We ran DFT-r2SCAN on Li4Ni5O7 in P-3m1 (remark: the magnetic order is undecided) and found that its maximum local magnetic moment is 1.61 μ_B, its saturation magnetization is 0.00 T and its magnetic energy difference ΔE = E_other − E_FM (lowest-energy other order) is -95.6 meV per magnetic atom. When CaY2Se4 in R-3m is calculated with HSE06+D3, the magnetic moment is 0.00 μB per atom. When Si: silicon with 1 As, 2 N and 1 H added, in charge state +1, structure 305b42 is calculated with DFT-r2SCAN, the energy relative to the starting structure is -1.79 eV. When Li7O2I3 in I4/mmm is calculated with r2SCAN+D4, the E_form is -1.64 eV atom⁻¹. We ran DFT-r2SCAN on tetragonal Zn3P2 and found that its mass per unit volume is 4.69 g/cm3, its decomposition energy (negative if stable) is -73 meV atom⁻¹ and its cohesive energy of the solid is 2.51 eV atom⁻¹. As measured, it has a density of 4.55 g/cm³ (288 to 298 K). We ran r2SCAN on (Be, Te) co-doped GaAs–25% AlAs (10^18.6 cm⁻³ Be, 10^17.55 cm⁻³ Te) annealed at 400 °C after growth at 400 °C in 10^−1 bar of hydrogen at anion share 1 and found that its log₁₀(p/cm⁻³) is 18.56 and its dopant supersaturation is 0.00282 eV. When a layer of AlGaAs2 on +0%-strained Ga4As3Sb, starting with the cation plane is calculated with PBE (remark: positive if it keeps its carrier in the second material), the valence band offset (VBO) is 0.386 eV and the conduction band offset (CBO) is 0.499 eV. When K2PbF6 in P-3m1 is calculated with r2SCAN+rVV10, the E_form is -2.66 eV atom⁻¹. We ran DFT-r2SCAN on Ta3Be2 in P4/mbm and found that its magnetic moment is 0.00 μB per atom. We ran DFT-r2SCAN on CaTh2Cu3Si3(0001) surface in P-6m2 and found that its surface energy σ is 1.15 J m⁻². When Ra2DyNbO6 in Fm-3m is calculated with DFT-r2SCAN, the E_form is -3.35 eV atom⁻¹. When Zr2Ni in I4/mmm is calculated with DFT-r2SCAN, the cell volume per atom is 18.5 Å3/atom. When Zr2Ni (I4/mcm) is measured, the volume is 18.47 Å³/atom (diffraction).